First-principles data

Task: estimate the SevenNet-0+D3(BJ) (machine-learned potential) result for O9 Pb3 Ti1 Zr2 (Pm, monoclinic) (+2% biaxial (001) strain at constant perpendicular cell length).
Answer: E(ε) − E(0) 7.980 meV atom⁻¹ and avg. in-plane stress (+ = tension) 4.162 GPa

Q: What does PET-OMAD-S (machine-learned potential) give for zinc tin nitride (R3m, rhombohedral) (remark: without LO-TO splitting)?
A: The ω_max(Γ) is 626 cm^-1.

Q: What does DFT (PBE) give for Ge2 O6 Sc1 Ta1 (Fm-3m, cubic) (under 4 GPa)?
A: The lattice parameter a is 7.983 angstrom, the calculated density is 6.100 g cm⁻³, the mean NN distance is 2.139 angstrom, the shortest bond length from Ta to its first coordination sphere is 1.960 angstrom, the distance from Ta to its farthest first-shell neighbor is 1.960 angstrom and the ΔV/V_0 is -2.334 %.

Q: What does SevenNet-0 (machine-learned potential) give for O6 Pb2 Ru1 Ti1 (I4/m, tetragonal) (remark: without LO-TO splitting)?
A: The ω_max(Γ) is 698 cm^-1.

Q: What does SevenNet-0 (machine-learned potential) give for Cd1 Mg1 O3 Zn1 (P3m1, trigonal) (-2% (11-20) biaxial strain)?
A: The E(ε) − E(0) is 6.758 meV atom⁻¹ and the avg. in-plane stress (+ = tension) is -4.899 GPa.

Q: What does DFT (PBEsol) give for GeC7 (P-43m)?
A: The theoretical bandgap is 2.3 eV.

Task: estimate the DFT (PBEsol) result for C1 N2 Nb3 Ru1 (I4mm, tetragonal) (under 2 GPa).
Answer: atomic volume 12 Å³ per atom

Q: What does DFT (PBE) give for Ge7 Si3 (R3m, rhombohedral) (+1.6% (10-10) biaxial strain)?
A: The atomic volume is 23 Å³ per atom.

Task: estimate the r2SCAN meta-GGA result for Ge1 Mg4 O8 Si1 (P3m1, trigonal).
Answer: formation energy -2.8 eV/atom

Q: What does PET-OMat-S (machine-learned potential) give for Ge1 Hf1 Ni1 Si1 (Pmn2_1, orthorhombic)?
A: The formation energy is -0.4 eV/atom.

Q: What does MACE-MPA-0 (machine-learned potential) give for nickel?
A: The atomic volume is 11 Å³ per atom.
Measurements on Ni (Fm-3m) find a volume of 10.94 Å³/atom (diffraction).

Q: What does DFT (PBEsol) give for perovskite-type RbNbO3 (Amm2) (-3% biaxial strain in the (001) plane)?
A: The distance from O to its farthest first-shell neighbor is 1.954 angstrom and the perpendicular strain ε_⊥ along the (001) normal is 2.155 %.